{"formula": "cubic GaSb", "observed": "band gap 0.72 eV (zinc blende, 300 K, optical absorption)", "xc": "DFT-LDA", "remark": "doubtful: the gap is so narrow that the bands may be crossed or inverted", "theoretical band gap [eV]": 0.0}
{"formula": "RhGa3", "sg": "Pm-3m", "xc": "PET-OMAD-S (machine-learned potential)", "remark": "doubtful: the cell is unstable against strain in DFT", "elastic modulus C11 [GPa]": 140.7, "elastic modulus C12 [GPa]": 101.8, "elastic modulus C44 [GPa]": -8.66}
{"formula": "rhombohedral BaTiO3", "case": "+0.5% isotropic strain within the (0001) plane", "observed": "unstrained BaTiO3 (P4mm): band gap 3.15 eV", "xc": "GW (G0W0@LDA)", "theoretical band gap [eV]": 4.0}
{"formula": "CaPd2P2", "sg": "I4/mmm", "observed": "a = 4.145 Å (ThCr2Si2 type, X-ray powder diffraction)", "xc": "DFT (PBEsol)", "a [Å]": 4.114, "lattice parameter c [Å]": 9.613, "mass density [g/cm3]": 6.426, "avg. NN distance rNN [Å]": 2.468}
{"formula": "α-quartz SiO2", "sg": "P3121", "case": "at 8 GPa", "observed": "SiO2 (α-quartz, P3121) at ambient pressure: thermal conductivity 0.0621 W/(cm K) (single crystal, in the basal plane, 300 K)", "xc": "DFT (PBEsol)", "remark": "doubtful", "lattice thermal conductivity κ⊥ (normal to c) at 300 K [W/mK]": 8.386}
{"formula": "CsCl-type ZrRu", "xc": "DFT (PBE)", "direction-averaged ρλ [10⁻¹⁶ Ω m²]": 15.63}
{"formula": "B2 LuAu", "sg": "Pm-3m, cubic", "case": "+1.5% isotropic strain within the (001) plane", "xc": "CHGNet 0.3.0 (machine-learned potential)", "remark": "without LO-TO splitting", "highest optical phonon frequency at Γ [cm^-1]": 49}
{"formula": "fcc Au", "case": "(001) in-plane biaxial strain of +2%, no out-of-plane cell relaxation", "observed": "unstrained Au (Fm-3m): band gap 0 eV (a metal, no gap)", "xc": "DFT-LDA", "theoretical band gap [eV]": 0.0}
{"formula": "cobalt telluride (CoTe2)", "sg": "Pnnm, orthorhombic", "observed": "density 8 g/cm³ (marcasite, from X-ray cell), a = 5.318, b = 6.319 Å (orthorhombic marcasite, single crystal, 293 K, Pnnm setting, single-crystal X-ray diffraction, on the paper's own axes)", "xc": "DFT (PBEsol)", "mass density [g/cm3]": 8.191, "avg. NN distance rNN [Å]": 2.547, "a [Å]": 5.275, "cell length b [Å]": 6.225, "lattice parameter c [Å]": 3.878, "average nearest-neighbor distance at the 6-coordinate Co site [Å]": 2.557}
{"formula": "RbAgBr2", "sg": "P4/mmm", "xc": "r2SCAN meta-GGA", "remark": "doubtful: it includes the strain energy of another functional's geometry", "energy relative to the composition-weighted average of RbBr and AgBr in their Fm-3m forms [meV/atom]": 162.0}
{"formula": "ordered In0.5Al0.5N", "sg": "R-3m, rhombohedral", "xc": "DFT (PBEsol)", "compression modulus [GPa]": 215}
{"formula": "hafnium nickel germanide (HfNiGe)", "sg": "F-43m, cubic", "xc": "WC", "CBM effective mass [m0]": 0.61}